Relaxed structures from a DFT study of interstitial C in LaAlO3 (R-3c)

They can include metastable forms and reference structures, such as a clean host or a free molecule. Learned potentials proposed many of the starting structures, and made any amorphous part.

A periodic cell (Al16CLa16O48, charge +2), relaxed in r2SCAN with forces of up to 0.23 eV/Å left:
81
Lattice="-5.3688 3.0997 8.7405 -5.3688 -3.0997 -8.7405 0 -6.1993 8.7405" pbc="T T T"
La -5.438 -3.094 -5.46
O -6.61 -2.307 -3.382
O -5.332 -4.696 -3.206
O -3.941 -2.429 -3.121
Al -5.375 -3.099 -2.154
O -6.818 -3.809 -1.159
La -5.39 -6.2 -1.1
La -8.02 -1.566 -1.09
O -5.42 -1.508 -1.116
La -2.699 -1.548 -1
O -4.141 -3.878 -0.923
Al -8.038 -4.667 0.016
Al -5.372 -0.005 0.041
O -6.59 -5.488 0.917
O -9.298 -0.858 0.913
O -3.907 -0.831 1.025
O -2.551 -3.166 1.112
La -5.382 -3.13 1.081
O -6.643 -0.853 1.127
O -1.21 -0.895 1.11
O -5.269 -7.83 1.226
O -3.903 -5.505 1.218
O -7.953 -3.194 1.196
Al -8.018 -1.588 2.132
Al -5.4 -6.187 2.211
Al -2.576 -1.619 2.15
O -8.215 0.294 3.147
O -6.891 -6.871 3.184
O -5.529 -4.552 3.18
O -3.988 -2.429 3.21
O -9.444 -2.209 3.226
O -2.572 0.014 3.202
La -8.052 -4.655 3.275
La -2.734 -4.597 3.274
La -4.971 -0.229 3.263
O -1.367 -2.33 3.373
O -6.778 -2.183 3.431
C -6.939 0.901 3.363
O -4.299 -6.83 3.577
Al -8.048 -7.736 4.383
Al -5.384 -3.119 4.382
Al -3.032 -7.561 4.563
O -6.748 0.798 4.826
O -9.334 -3.902 5.329
O -3.988 -3.966 5.357
O -8.044 -6.236 5.527
O -6.671 -3.898 5.523
O -1.279 -3.931 5.524
La -8.068 -1.59 5.467
O -5.242 -1.603 5.53
La -2.611 -1.607 5.498
O -3.908 0.65 5.524
O -2.592 -6.242 5.628
La -5.504 -6.129 5.569
Al -8.09 -4.636 6.534
Al -2.694 -4.655 6.586
Al -5.255 -0.073 6.608
O -6.829 -0.676 7.44
O -5.49 1.599 7.431
O -9.494 -5.353 7.586
O -4.108 -5.378 7.628
O -8.138 -3.058 7.583
O -2.771 -3.045 7.571
O -6.797 -5.396 7.731
La -5.342 -3.129 7.655
O -1.419 -5.359 7.82
O -4.112 -0.747 7.848
Al -8.045 -1.555 8.729
Al -5.367 3.086 8.729
La -8.08 -4.638 9.66
O -6.583 -2.354 9.656
La -2.667 -4.626 9.816
O -5.3 -4.68 9.864
O -3.894 -2.406 9.929
La -5.335 -0.029 9.871
Al -5.331 -3.128 10.878
O -7.043 -3.864 11.887
O -5.466 -1.566 11.957
O -4.189 -3.912 12.167
Al -5.365 -0.01 13.111
La -5.35 -3.075 14.198

A periodic cell (Al16CLa16O48, charge +4), relaxed in r2SCAN with forces of up to 0.18 eV/Å left:
81
Lattice="-5.3688 3.0997 8.7405 -5.3688 -3.0997 -8.7405 0 -6.1993 8.7405" pbc="T T T"
La -5.497 -3.098 -5.462
O -6.707 -2.385 -3.354
O -3.992 -2.317 -3.29
O -5.329 -4.692 -3.219
Al -5.386 -3.079 -2.192
La -8.03 -1.555 -1.161
O -5.447 -1.505 -1.157
La -5.459 -6.239 -1.058
O -6.748 -3.848 -1.113
O -4.065 -3.831 -1.011
La -2.717 -1.53 -1.041
Al -8.041 -4.65 0.017
Al -2.696 -4.643 0.052
O -9.405 -0.97 0.845
O -6.671 -5.568 0.96
La -5.344 -3.124 1.038
O -3.987 -0.824 1.015
O -6.728 -0.801 1.124
O -1.292 -0.845 1.078
O -5.219 -7.838 1.216
O -4.003 -5.409 1.165
O -2.615 -3.145 1.153
O -7.85 -3.234 1.269
Al -8.19 -1.64 1.95
Al -5.385 -6.163 2.198
Al -2.647 -1.577 2.155
O -8.258 0.125 3.112
La -4.962 0.118 3.083
O -5.617 -4.405 3.161
O -9.427 -2.27 3.209
O -2.643 0.067 3.179
O -6.747 -6.907 3.265
La -8.095 -4.716 3.279
La -2.663 -4.599 3.257
O -4.11 -2.255 3.253
O -4.116 -6.72 3.443
O -1.397 -2.266 3.363
O -6.946 -1.582 3.552
C -7.354 -0.399 3.848
Al -0.018 -3.1 4.349
Al -8.026 -7.715 4.379
Al -2.832 -7.501 4.383
Al -5.257 -3.128 4.485
O -6.911 0.288 4.84
O -3.967 -4.076 5.328
O -9.38 -3.943 5.388
O -4.056 0.731 5.423
O -7.986 -6.244 5.523
La -5.427 -6.178 5.507
O -1.312 -3.9 5.492
O -6.725 -3.815 5.467
La -2.634 -1.581 5.498
O -2.474 -6.315 5.64
O -5.165 -1.673 5.63
La -8.29 -1.774 5.798
Al -8.069 -4.696 6.559
Al -2.676 -4.668 6.563
Al -5.263 -0.106 6.619
O -5.605 1.582 7.366
O -9.451 -5.441 7.595
O -4.064 -5.411 7.618
O -2.801 -3.034 7.554
O -6.776 -0.763 7.555
O -6.744 -5.356 7.709
O -8.178 -3.127 7.684
La -5.332 -3.13 7.696
O -1.373 -5.294 7.795
O -4.023 -0.616 7.837
Al -5.391 -6.204 8.722
Al -5.383 3.074 8.707
La -8.059 -4.578 9.721
O -6.682 -2.379 9.736
La -2.636 -4.595 9.771
La -5.418 -0.042 9.833
O -5.307 -4.681 9.874
O -3.993 -2.35 9.859
Al -5.391 -3.085 10.921
O -5.451 -1.503 11.949
O -6.804 -3.86 11.995
O -4.052 -3.809 12.089
La -5.34 -3.038 14.198

A periodic cell (Al16CLa16O48, atomic moments summing to 1.3 μB), relaxed in r2SCAN with forces of up to 0.28 eV/Å left:
81
Lattice="-5.3688 3.0997 8.7405 -5.3688 -3.0997 -8.7405 0 -6.1993 8.7405" pbc="T T T"
La -5.416 -3.082 -5.463
O -4.318 -2.07 -3.394
O -5.276 -4.606 -3.298
O -6.875 -2.426 -3.183
Al -5.395 -3.054 -2.181
O -3.908 -3.71 -1.179
La -5.396 -6.2 -1.081
La -8.056 -1.506 -1.068
O -6.584 -4.009 -1.024
O -5.503 -1.541 -1.044
La -2.754 -1.48 -0.98
Al -8.039 -4.637 0.044
Al -2.688 -4.623 -0.009
Al -0.017 -0.01 -0.003
O -4.175 -5.236 1.026
O -5.284 -7.726 1.065
O -6.84 -5.562 1.129
La -5.394 -3.084 1.117
O -2.58 -3.063 1.072
O -9.483 -0.888 1.114
O -4.105 -0.845 1.121
O -6.795 -0.621 1.121
O -1.43 -0.639 1.095
O -7.878 -3.089 1.176
Al -5.412 -6.158 2.168
Al -8.061 -1.51 2.238
Al -2.68 -1.541 2.202
La -5.289 0.022 3.147
O -3.985 -6.756 3.157
O -6.644 -7.08 3.317
La -8.074 -4.641 3.298
O -5.558 -4.599 3.255
La -2.708 -4.592 3.282
O -9.333 -2.444 3.309
O -3.963 -2.416 3.281
O -1.277 -2.226 3.255
O -2.79 0.007 3.296
O -8.291 0.063 3.284
O -6.625 -2.114 3.362
Al -2.881 -7.605 4.28
Al -5.358 -3.072 4.414
Al -0.028 -3.096 4.375
Al -2.712 1.561 4.406
O -6.396 -0.055 5.229
O -2.647 -6.072 5.359
O -4.126 -4.063 5.43
O -7.974 -6.158 5.455
La -5.432 -6.141 5.467
O -9.494 -3.947 5.5
O -6.809 -3.735 5.478
O -1.422 -3.724 5.477
La -8.178 -1.641 5.488
La -2.63 -1.551 5.483
O -4.112 0.913 5.495
O -4.939 -1.746 5.694
C -7.097 0.929 5.665
Al -2.723 -4.637 6.536
Al -8.086 -4.641 6.57
Al -5.196 -0.114 6.666
O -6.675 -5.316 7.646
O -1.304 -5.346 7.612
O -9.353 -5.535 7.66
O -3.988 -5.511 7.667
O -8.207 -3.097 7.672
La -5.372 -3.124 7.67
O -2.824 -3.098 7.661
O -6.561 -0.934 7.703
O -3.845 -0.591 7.746
O -5.473 1.504 7.684
Al -5.399 -6.176 8.738
La -8.083 -4.632 9.833
O -5.264 -4.626 9.832
La -2.691 -4.624 9.84
O -4.131 -2.181 9.847
O -6.846 -2.433 9.894
La -5.378 0.014 9.851
Al -5.403 -3.085 10.946
O -6.661 -4.013 12.044
O -3.963 -3.772 12
O -5.51 -1.561 12.06
La -5.42 -3.082 14.215

A periodic cell (Al16CLa16O48, charge -2), relaxed in r2SCAN with forces of up to 0.13 eV/Å left:
81
Lattice="-5.3688 3.0997 8.7405 -5.3688 -3.0997 -8.7405 0 -6.1993 8.7405" pbc="T T T"
La -5.397 -3.08 -5.449
O -4.38 -2.068 -3.387
O -5.328 -4.567 -3.334
O -6.918 -2.39 -3.139
Al -5.429 -3.049 -2.175
O -3.955 -3.765 -1.163
La -5.374 -6.201 -1.097
La -2.663 -1.562 -1.077
La -8.106 -1.513 -1.064
O -6.606 -4.041 -1.042
O -5.528 -1.579 -1.002
Al -5.368 -9.287 0.025
Al -8.061 -4.627 0.033
Al -2.692 -4.629 0.013
O -5.313 -7.669 1.024
O -4.17 -5.224 1.066
La -5.395 -3.072 1.112
O -7.922 -3.032 1.097
O -2.584 -3.049 1.054
O -4.09 -0.824 1.118
O -6.783 -0.593 1.131
O -1.408 -0.607 1.14
O -6.856 -5.507 1.174
O -9.454 -0.779 1.184
Al -5.409 -6.161 2.185
Al -8.056 -1.505 2.24
Al -2.68 -1.543 2.19
La -5.291 0.036 3.122
O -3.966 -6.83 3.156
O -1.286 -2.265 3.24
O -6.642 -7.111 3.309
La -8.08 -4.606 3.319
O -5.537 -4.647 3.312
La -2.707 -4.613 3.292
O -9.349 -2.457 3.275
O -3.975 -2.438 3.257
O -6.623 -2.218 3.275
O -8.285 0.019 3.322
O -2.776 -0.022 3.337
Al -2.808 -7.662 4.36
Al -5.363 -3.078 4.416
Al -0.019 -3.09 4.389
O -6.334 -0.17 5.043
O -2.661 -6.026 5.31
O -7.984 -6.114 5.403
O -4.12 -4.048 5.443
La -5.425 -6.137 5.47
O -9.487 -3.879 5.533
O -6.801 -3.718 5.494
O -1.417 -3.699 5.512
La -8.14 -1.464 5.508
La -2.665 -1.536 5.495
O -4.127 0.956 5.508
O -4.929 -1.786 5.704
C -7.025 0.89 5.716
Al -2.724 -4.643 6.538
Al -8.089 -4.616 6.564
Al -5.33 -0.035 6.608
O -3.993 -5.541 7.628
O -1.303 -5.39 7.596
O -6.674 -5.346 7.617
La -5.374 -3.102 7.644
O -9.349 -5.523 7.657
O -8.193 -3.12 7.733
O -2.816 -3.139 7.716
O -6.574 -0.955 7.722
O -3.884 -0.625 7.685
O -5.345 1.489 7.852
Al -5.382 -6.184 8.716
O -5.251 -4.591 9.768
La -2.69 -4.637 9.827
La -5.367 0.033 9.844
La -8.07 -4.633 9.86
O -6.842 -2.391 9.918
O -4.138 -2.142 9.858
Al -5.397 -3.074 10.935
O -6.661 -4.017 11.968
O -3.951 -3.801 11.953
O -5.494 -1.587 12.105
Al -2.721 -4.63 13.145
La -5.479 -3.164 14.208

A periodic cell (Al16CLa16O48, charge -1, atomic moments summing to 0.7 μB), relaxed in r2SCAN with forces of up to 0.12 eV/Å left:
81
Lattice="-5.3688 3.0997 8.7405 -5.3688 -3.0997 -8.7405 0 -6.1993 8.7405" pbc="T T T"
Al -5.369 -3.095 -8.717
La -5.418 -3.084 -5.462
O -4.391 -2.072 -3.405
O -5.322 -4.579 -3.335
O -6.919 -2.401 -3.139
Al -5.423 -3.052 -2.18
O -3.935 -3.746 -1.192
La -5.38 -6.199 -1.084
La -8.085 -1.511 -1.057
La -2.692 -1.511 -1.052
O -6.592 -4.036 -1.035
O -5.513 -1.568 -1.011
Al -8.048 -4.634 0.036
Al -2.691 -4.615 -0.007
O -5.313 -7.681 1.033
O -4.168 -5.226 1.049
O -2.586 -3.044 1.039
La -5.391 -3.075 1.113
O -7.912 -3.042 1.112
O -4.105 -0.827 1.131
O -6.795 -0.592 1.131
O -1.427 -0.613 1.119
O -6.85 -5.518 1.164
O -9.47 -0.798 1.188
Al -5.413 -6.161 2.178
Al -8.059 -1.506 2.237
Al -2.686 -1.548 2.19
O -3.977 -6.814 3.146
La -5.301 0.027 3.148
O -1.279 -2.264 3.23
O -6.648 -7.107 3.312
La -8.079 -4.63 3.301
O -5.546 -4.638 3.297
La -2.702 -4.622 3.29
O -9.336 -2.466 3.288
O -3.964 -2.451 3.261
O -6.618 -2.178 3.3
O -8.282 0.011 3.337
O -2.783 -0.027 3.335
Al -2.882 -7.664 4.334
Al -5.358 -3.084 4.41
Al -0.024 -3.098 4.381
Al -2.721 1.563 4.407
O -6.349 -0.108 5.165
O -2.665 -6.072 5.345
O -7.992 -6.119 5.414
O -4.125 -4.062 5.448
La -5.441 -6.139 5.472
O -9.49 -3.886 5.535
O -6.809 -3.714 5.483
O -1.422 -3.721 5.493
La -2.649 -1.55 5.488
La -8.167 -1.547 5.471
O -4.122 0.953 5.508
O -4.938 -1.77 5.677
C -7.001 0.976 5.66
Al -2.723 -4.649 6.541
Al -8.083 -4.618 6.569
Al -5.244 -0.056 6.635
O -1.294 -5.388 7.594
O -6.666 -5.334 7.619
La -5.372 -3.096 7.647
O -9.341 -5.523 7.667
O -3.981 -5.536 7.659
O -8.182 -3.107 7.716
O -2.811 -3.133 7.7
O -6.59 -0.906 7.676
O -3.866 -0.638 7.695
O -5.353 1.48 7.829
Al -5.39 -6.179 8.73
O -5.268 -4.599 9.79
La -2.697 -4.629 9.835
La -5.37 0.025 9.847
La -8.073 -4.626 9.85
O -6.83 -2.384 9.902
O -4.13 -2.156 9.855
Al -5.399 -3.082 10.941
O -6.673 -4.025 12.002
O -3.957 -3.805 11.963
O -5.49 -1.59 12.099
La -5.433 -3.116 14.227

A periodic cell (Al16CLa16O48, charge +1, atomic moments summing to 0.7 μB), relaxed in r2SCAN with forces of up to 0.17 eV/Å left:
81
Lattice="-5.3688 3.0997 8.7405 -5.3688 -3.0997 -8.7405 0 -6.1993 8.7405" pbc="T T T"
La -5.424 -3.092 -5.473
O -4.304 -2.135 -3.45
O -5.274 -4.669 -3.234
O -6.846 -2.465 -3.226
Al -5.377 -3.066 -2.19
O -3.885 -3.682 -1.179
La -5.41 -6.197 -1.072
La -8.024 -1.509 -1.069
O -5.476 -1.498 -1.107
O -6.585 -3.951 -1.001
La -2.778 -1.444 -0.92
Al -8.035 -4.636 0.045
Al -2.686 -4.619 -0.015
Al -0.021 -0.01 -0.011
O -4.173 -5.284 0.984
O -9.477 -0.961 1.035
O -5.267 -7.781 1.149
O -6.827 -5.604 1.084
La -5.383 -3.09 1.107
O -2.604 -3.097 1.129
O -4.101 -0.851 1.11
O -6.781 -0.685 1.095
O -1.409 -0.708 1.071
O -7.866 -3.144 1.249
Al -5.411 -6.149 2.164
Al -8.062 -1.513 2.228
Al -2.677 -1.539 2.211
La -5.273 0.011 3.126
O -3.994 -6.663 3.202
O -5.562 -4.533 3.184
O -8.289 0.125 3.19
O -2.763 0.051 3.232
O -6.65 -7.018 3.342
La -8.065 -4.661 3.281
La -2.7 -4.57 3.276
O -9.351 -2.388 3.326
O -3.971 -2.353 3.318
O -1.294 -2.204 3.294
O -6.653 -2.053 3.43
Al -2.905 -7.584 4.228
Al -5.361 -3.07 4.409
Al -0.036 -3.098 4.372
Al -2.7 1.551 4.403
O -6.37 0.131 5.265
O -4.096 -4.096 5.385
O -7.984 -6.217 5.52
La -5.431 -6.157 5.467
O -2.592 -6.179 5.479
O -9.471 -3.986 5.46
O -6.795 -3.803 5.454
O -1.407 -3.791 5.451
La -8.188 -1.751 5.479
La -2.649 -1.554 5.483
O -4.076 0.822 5.464
O -5.024 -1.74 5.717
C -7.278 0.832 5.678
Al -2.709 -4.635 6.548
Al -8.076 -4.666 6.578
Al -5.175 -0.114 6.698
O -5.547 1.577 7.52
O -8.183 -3.072 7.614
O -2.827 -3.036 7.592
O -9.368 -5.488 7.678
O -3.999 -5.454 7.692
O -6.687 -5.304 7.678
O -1.314 -5.273 7.685
La -5.374 -3.128 7.693
O -6.549 -0.891 7.736
O -3.85 -0.54 7.799
Al -5.405 -6.17 8.741
La -8.094 -4.63 9.818
La -2.689 -4.619 9.841
O -4.119 -2.237 9.827
O -5.292 -4.656 9.88
O -6.847 -2.461 9.879
La -5.378 -0.001 9.867
Al -5.407 -3.092 10.954
O -3.976 -3.751 12.04
O -5.495 -1.52 12.001
O -6.662 -3.971 12.109
La -5.359 -3.047 14.21

A periodic cell (Al16CLa16O48, charge +3, atomic moments summing to 0.8 μB), relaxed in r2SCAN with forces of up to 0.40 eV/Å left:
81
Lattice="-5.3688 3.0997 8.7405 -5.3688 -3.0997 -8.7405 0 -6.1993 8.7405" pbc="T T T"
La -5.479 -3.104 -5.455
O -6.714 -2.387 -3.345
O -4.033 -2.305 -3.283
O -5.332 -4.695 -3.215
Al -5.394 -3.075 -2.186
La -5.434 -6.233 -1.062
O -6.744 -3.85 -1.103
La -8.042 -1.549 -1.144
O -5.461 -1.5 -1.149
La -2.722 -1.539 -1.051
O -4.066 -3.813 -1.015
Al -8.047 -4.64 0.015
Al -2.701 -4.648 0.035
O -9.417 -0.97 0.872
O -6.684 -5.57 0.961
La -5.351 -3.106 1.049
O -3.989 -0.834 1.011
O -2.612 -3.148 1.148
O -6.737 -0.787 1.114
O -1.304 -0.842 1.068
O -5.233 -7.838 1.215
O -4.018 -5.405 1.153
O -7.855 -3.215 1.272
Al -8.182 -1.615 2.008
Al -5.385 -6.163 2.196
Al -2.649 -1.578 2.159
O -8.29 0.104 3.137
La -4.979 0.116 3.097
O -5.616 -4.409 3.155
O -9.455 -2.291 3.212
O -2.618 0.069 3.178
O -6.732 -6.904 3.276
La -8.094 -4.7 3.281
La -2.672 -4.613 3.259
O -4.084 -2.269 3.259
O -4.102 -6.733 3.433
O -1.39 -2.267 3.356
O -6.937 -1.679 3.584
C -7.182 -0.355 3.774
Al -0.025 -3.107 4.347
Al -8.021 -7.716 4.382
Al -2.816 -7.564 4.375
Al -5.283 -3.107 4.469
O -6.909 0.284 4.947
O -3.985 -4.079 5.324
O -9.395 -3.953 5.385
O -4.043 0.741 5.428
O -7.982 -6.237 5.524
La -5.416 -6.185 5.5
O -1.323 -3.901 5.482
O -6.728 -3.817 5.471
La -2.644 -1.57 5.487
O -2.482 -6.328 5.626
O -5.147 -1.678 5.638
La -8.275 -1.727 5.727
Al -8.074 -4.68 6.56
Al -2.68 -4.67 6.553
Al -5.289 -0.096 6.59
O -5.612 1.586 7.371
O -2.81 -3.031 7.549
O -9.446 -5.45 7.605
O -4.055 -5.416 7.616
O -6.768 -0.777 7.566
O -6.74 -5.338 7.71
O -8.188 -3.113 7.664
La -5.344 -3.123 7.684
O -1.372 -5.285 7.786
O -4.028 -0.601 7.825
Al -5.391 -6.199 8.724
Al -5.388 3.074 8.709
O -6.694 -2.394 9.736
La -8.053 -4.6 9.759
La -2.643 -4.601 9.777
La -5.413 -0.039 9.828
O -5.293 -4.67 9.859
O -4 -2.334 9.852
Al -5.389 -3.088 10.916
O -5.462 -1.513 11.948
O -6.788 -3.865 11.994
O -4.034 -3.791 12.084
La -5.348 -3.053 14.191

A periodic cell (Al16CLa16O48, charge +3, atomic moments summing to 0.8 μB), relaxed in r2SCAN with forces of up to 0.23 eV/Å left:
81
Lattice="-5.3688 3.0997 8.7405 -5.3688 -3.0997 -8.7405 0 -6.1993 8.7405" pbc="T T T"
La -5.346 -3.057 -5.453
Al -7.997 -1.586 -4.386
Al -2.692 -1.556 -4.369
O -5.387 -4.622 -3.356
O -4.094 -2.26 -3.326
O -6.773 -2.326 -3.181
Al -5.359 -3.097 -2.198
O -3.943 -3.867 -1.167
La -7.994 -1.598 -1.056
La -2.697 -1.615 -1.094
O -6.639 -3.915 -1.032
O -5.334 -1.587 -1.044
La -5.307 -5.951 -0.819
Al -10.601 -0.046 0.045
Al -5.336 -0.014 0.009
O -1.481 -0.605 0.83
O -5.372 -7.719 1.015
O -2.673 -3.058 1.047
O -6.817 -0.703 1.015
O -4.073 -5.311 1.116
O -8.057 -3.093 1.076
La -5.359 -3.05 1.129
O -6.769 -5.439 1.186
O -4.149 -0.835 1.249
O -9.531 -0.878 1.283
Al -5.361 -6.205 2.229
Al -8.039 -1.578 2.206
Al -2.658 -1.546 2.164
O -1.163 -2.236 3.055
O -3.94 -6.979 3.182
La -8.018 -4.687 3.243
La -2.71 -4.69 3.212
O -6.551 -2.295 3.151
La -5.374 -0.082 3.234
O -6.615 -7.038 3.341
O -8.03 -0.047 3.321
O -2.593 -0.025 3.268
O -5.37 -4.692 3.356
O -9.175 -2.474 3.449
O -3.865 -2.425 3.407
Al -10.722 -2.974 4.196
Al -5.391 -3.122 4.389
O -7.026 -3.796 5.348
O -8.12 -6.19 5.445
O -2.702 -6.141 5.429
O -1.531 -3.715 5.356
O -4.032 0.65 5.371
La -5.381 -6.252 5.453
O -5.424 -1.579 5.461
La -8.018 -1.514 5.478
La -2.725 -1.46 5.482
O -6.771 0.731 5.543
O -4.264 -3.952 5.631
O -10.053 -4.018 5.77
C -0.597 -4.457 5.966
Al -2.902 -4.651 6.576
Al -5.364 -0.063 6.576
Al -7.987 -4.74 6.66
O -1.008 -5.032 7.136
O -6.497 -5.384 7.513
O -3.953 -0.762 7.587
O -5.339 1.557 7.625
O -8.095 -3.141 7.673
La -5.393 -3.081 7.696
O -2.711 -3.143 7.675
O -6.625 -0.842 7.718
O -9.159 -5.581 7.826
O -3.804 -5.579 7.81
Al -2.698 -1.563 8.747
Al -8.021 -1.54 8.755
O -5.359 -4.635 9.796
O -4.1 -2.27 9.797
La -5.343 -0.036 9.784
La -8.005 -4.671 9.873
La -2.694 -4.644 9.876
O -6.787 -2.362 9.909
Al -5.365 -3.1 10.918
O -3.94 -3.898 11.941
O -6.63 -3.973 12.05
O -5.374 -1.553 12.062
La -5.259 -3.513 14.035

A periodic cell (Al16CLa16O48, charge +1, atomic moments summing to 0.8 μB), relaxed in r2SCAN with forces of up to 0.17 eV/Å left:
81
Lattice="-5.3688 3.0997 8.7405 -5.3688 -3.0997 -8.7405 0 -6.1993 8.7405" pbc="T T T"
La -5.338 -3.064 -5.502
O -5.288 -4.596 -3.366
O -4.152 -2.185 -3.325
O -6.824 -2.34 -3.183
Al -5.363 -3.085 -2.181
O -3.941 -3.84 -1.195
La -5.374 -6.21 -1.094
O -6.629 -4.008 -1.082
La -8.028 -1.499 -1.118
La -2.731 -1.514 -1.083
O -5.407 -1.617 -1.019
Al -8.001 -4.706 0.013
Al -2.689 -4.631 -0.013
Al -5.38 -0.058 0.018
O -5.321 -7.686 1.01
O -8.047 -3.055 0.961
O -2.642 -3.053 1.033
O -4.128 -5.29 1.054
La -5.372 -3.108 1.094
O -6.817 -0.677 1.06
O -1.452 -0.625 1.07
O -6.809 -5.443 1.215
O -9.499 -0.786 1.181
O -4.136 -0.843 1.177
Al -5.375 -6.189 2.176
Al -8.051 -1.547 2.175
Al -2.696 -1.544 2.16
O -3.926 -6.919 3.17
O -1.218 -2.271 3.161
O -6.58 -2.237 3.235
La -5.35 0.047 3.238
O -6.599 -7.12 3.296
O -5.455 -4.696 3.31
La -2.691 -4.665 3.276
La -8.041 -4.649 3.267
O -9.268 -2.451 3.286
O -3.925 -2.457 3.313
O -8.113 -0.021 3.32
O -2.757 -0.029 3.33
Al -5.34 -3.167 4.344
Al -10.682 -3.108 4.328
Al -2.696 -7.729 4.368
O -7.976 -6.106 5.35
La -2.409 -1.55 5.277
La -5.359 -6.201 5.443
O -2.638 -6.164 5.418
O -1.383 -3.786 5.4
O -4.199 1.049 5.412
O -4.114 -4.028 5.456
O -9.465 -3.888 5.53
O -6.773 -3.69 5.459
La -8.079 -1.54 5.464
O -5.206 -1.355 5.483
O -6.877 0.746 5.538
Al -8.067 -4.648 6.529
Al -5.5 0.231 6.541
Al -2.706 -4.626 6.553
C -4.359 -1.738 6.565
O -4.001 -0.658 7.378
O -1.262 -5.404 7.543
O -9.319 -5.541 7.645
O -6.668 -5.488 7.551
O -3.973 -5.531 7.697
O -8.101 -3.164 7.719
O -6.629 -0.857 7.658
O -5.446 1.543 7.748
La -5.534 -3.321 7.81
O -2.599 -3.201 7.777
Al -0.017 -6.182 8.729
O -4.146 -2.185 9.724
O -5.346 -4.673 9.843
La -2.676 -4.644 9.823
La -5.394 0.005 9.826
La -8.094 -4.668 9.855
O -6.81 -2.38 9.909
Al -5.363 -3.086 10.931
O -3.898 -3.794 11.877
O -5.389 -1.571 12.037
O -6.608 -3.969 12.064
Al -2.699 -4.617 13.098
La -5.406 -3.015 14.186

A periodic cell (Al16CLa16O48, charge +1, atomic moments summing to 0.8 μB), relaxed in r2SCAN with forces of up to 0.18 eV/Å left:
81
Lattice="-5.3688 3.0997 8.7405 -5.3688 -3.0997 -8.7405 0 -6.1993 8.7405" pbc="T T T"
La -5.36 -3.111 -5.494
Al -8.043 -1.558 -4.371
O -6.597 -2.408 -3.388
O -3.828 -2.271 -3.317
O -5.186 -4.671 -3.236
Al -5.376 -3.152 -2.132
O -6.754 -3.917 -1.17
O -5.451 -1.531 -1.155
La -5.369 -6.198 -1.074
La -8.033 -1.569 -1.089
O -4.124 -3.83 -0.923
La -2.697 -1.361 -0.803
Al -8.037 -4.65 -0.009
Al -10.714 -0.008 -0.01
O -9.39 -0.944 0.944
O -6.674 -5.533 0.974
O -5.176 -7.784 1.116
O -7.884 -3.153 1.148
La -5.368 -3.131 1.102
O -2.524 -3.094 1.136
O -6.693 -0.754 1.106
O -4.059 -0.828 1.119
O -3.974 -5.38 1.17
O -1.31 -0.702 1.199
Al -5.361 -6.194 2.166
Al -8.051 -1.544 2.155
Al -2.673 -1.546 2.252
O -8.23 0.095 3.109
O -6.743 -7.024 3.185
La -8.042 -4.691 3.234
O -5.532 -4.615 3.225
La -2.675 -4.61 3.248
O -9.398 -2.367 3.224
O -4.028 -2.391 3.231
La -5.349 -0.028 3.224
O -2.823 0.012 3.291
O -4.089 -6.826 3.365
O -6.703 -2.207 3.354
O -1.352 -2.227 3.393
Al -5.338 -3.108 4.362
O -6.852 0.654 5.249
O -9.358 -4.024 5.348
O -2.501 -6.199 5.434
O -3.987 -3.965 5.363
La -8.036 -1.869 5.413
O -7.877 -6.26 5.496
La -5.355 -6.167 5.465
O -6.645 -3.898 5.522
O -1.289 -3.811 5.544
O -5.216 -1.562 5.489
La -2.672 -1.561 5.471
O -4.054 0.831 5.512
C -7.999 0.404 6.035
Al -2.668 -4.646 6.538
Al -8.049 -4.72 6.557
Al -5.324 -0.051 6.62
O -9.42 -5.512 7.563
O -4.046 -5.468 7.587
O -8.206 -3.126 7.608
O -2.836 -3.074 7.606
O -5.572 1.555 7.572
O -6.728 -5.361 7.724
La -5.356 -3.112 7.672
O -6.591 -0.946 7.666
O -3.989 -0.655 7.744
O -1.367 -5.327 7.763
Al -5.386 -6.194 8.738
Al -8.043 -1.538 8.719
O -5.221 -4.664 9.844
La -8.036 -4.639 9.764
O -6.706 -2.431 9.755
La -5.359 -0.03 9.823
La -2.676 -4.594 9.856
O -3.996 -2.279 9.882
Al -5.368 -3.094 10.908
O -6.698 -3.909 11.913
O -5.512 -1.515 11.971
O -4.041 -3.775 12.098
Al -8.057 -4.512 12.888
Al -5.368 -0.004 13.106
La -5.362 -3.088 14.203
